Computed values

DFT (PBEsol) predicts that AgCu$_3$Ti$_2$ (P$\bar{6}$m2, hexagonal) has a bulk modulus B$_0$ of 147 GPa.
DFT (PBEsol) predicts that Fe$_4$CaSrGe$_4$ (Cmmm, orthorhombic) has a bulk modulus B$_0$ of 99 GPa.
DFT (PBEsol) predicts that In$_2$Cu$_2$Pd$_2$TiZr (P$\bar{4}$m2, tetragonal) has a bulk modulus B$_0$ of 147 GPa.
PET-OMAD-S (machine-learned potential) predicts that cotunnite (lead(II) chloride) has a bulk modulus B$_0$ of 25 GPa. As measured, PbCl2 (Pnma) has a bulk modulus of 34 GPa.
DFT (PBEsol) predicts that Al$_3$Ni$_8$C (P422, tetragonal) has a bulk modulus B$_0$ of 159 GPa.
DFT (PBEsol) gives K3Y2LuTe6 (C2/m) a bulk modulus B$_0$ of 30 GPa.
DFT (PBEsol) predicts that bismuth(III) phosphate (Cmcm, orthorhombic) has a bulk modulus B$_0$ of 83 GPa. In experiments on BiPO4 (monazite-type monoclinic (phase II), P21/c), the bulk modulus is 101 GPa (300 K, high-pressure powder XRD).
DFT (PBEsol) predicts that BiInSr (P3m1, trigonal) has a bulk modulus B$_0$ of 32 GPa.
SevenNet-0 (machine-learned potential) gives TiLa$_2$SrO$_6$ (R$\bar{3}$, rhombohedral) a bulk modulus B$_0$ of 89 GPa.
hybrid DFT (HSE06) predicts that TiAg2Sb (P4/mmm) has a bulk modulus B$_0$ of 103 GPa.
DFT (PBEsol) gives Ga$_2$CuIr$_2$VTi$_2$ (P$\bar{4}$m2, tetragonal) a bulk modulus B$_0$ of 201 GPa.
HISS predicts that Zn$_2$ZrHf (P4/mmm, tetragonal) has a bulk modulus B$_0$ of 119 GPa.
PET-OMAD-S (machine-learned potential) gives Hg$_2$ZnCdSeTe$_3$ (Cm, monoclinic) a bulk modulus B$_0$ of 44 GPa.
PET-OMat-S (machine-learned potential) predicts that RhCu7 (Fm-3m) has a bulk modulus B$_0$ of 155 GPa.
PET-OMAD-S (machine-learned potential) predicts that HfSeH$_2$ (R3m, rhombohedral) has a bulk modulus B$_0$ of 124 GPa.
MACE-MPA-0 (machine-learned potential) gives BaMgZn2 (Amm2) a bulk modulus B$_0$ of 24 GPa.
PET-MAD-S 1.6 (machine-learned potential) predicts that GeTaSi$_2$C$_3$Sn (Cm, monoclinic) has a bulk modulus B$_0$ of 144 GPa.
PET-MAD-S 1.6 (machine-learned potential) gives VLi$_2$RbO$_4$ (I$\bar{4}$2m, tetragonal) a bulk modulus B$_0$ of 55 GPa.
DFT (PBEsol) gives Ni$_2$PtRu$_3$W$_2$ (Fmmm, orthorhombic) a bulk modulus B$_0$ of 313 GPa.
DFT (PBEsol) gives FeSr$_2$H$_6$ (Fm$\bar{3}$m, cubic) a bulk modulus B$_0$ of 55 GPa.
PET-OMat-S (machine-learned potential) predicts that MgPb$_3$S$_2$Se$_2$ (R3m, rhombohedral) has a bulk modulus B$_0$ of 50 GPa.
DFT (r2SCAN) gives Ga$_2$Sc$_6$N (Fm$\bar{3}$m, cubic) a bulk modulus B$_0$ of 84 GPa.
DFT (PBEsol) predicts that AlWO4 (Cmmm) has a bulk modulus B$_0$ of 254 GPa.
DFT (PBEsol) predicts that Al$_3$ZnSc$_2$ (R$\bar{3}$m, rhombohedral) has a bulk modulus B$_0$ of 93 GPa.
PET-OMAD-S+D3(BJ) (machine-learned potential) predicts that CdCuAgGeSe$_4$ (I$\bar{4}$, tetragonal) has a bulk modulus B$_0$ of 65 GPa.
PBE0 predicts that Ag$_2$Na$_2$Br$_3$I (P4/mmm, tetragonal) has a bulk modulus B$_0$ of 27 GPa.
DFT (PBEsol) predicts that Be4Si3CN8 (C2) has a bulk modulus B$_0$ of 238 GPa.
MACE-MPA-0 (machine-learned potential) predicts that Al$_3$InSb$_2$As$_2$ (Cm, monoclinic) has a bulk modulus B$_0$ of 53 GPa.
DFT (LDA) gives Y$_2$SbO$_2$ (I4/mmm, tetragonal) a bulk modulus B$_0$ of 87 GPa.
DFT (PBEsol) predicts that AlScSi (Cmcm, orthorhombic) has a bulk modulus B$_0$ of 103 GPa.
DFT (r2SCAN) gives InAg$_5$ (C2/m, monoclinic) a bulk modulus B$_0$ of 97 GPa.
DFT (PBEsol) predicts that RaLi$_4$Sb$_2$ (R$\bar{3}$m, rhombohedral) has a bulk modulus B$_0$ of 30 GPa.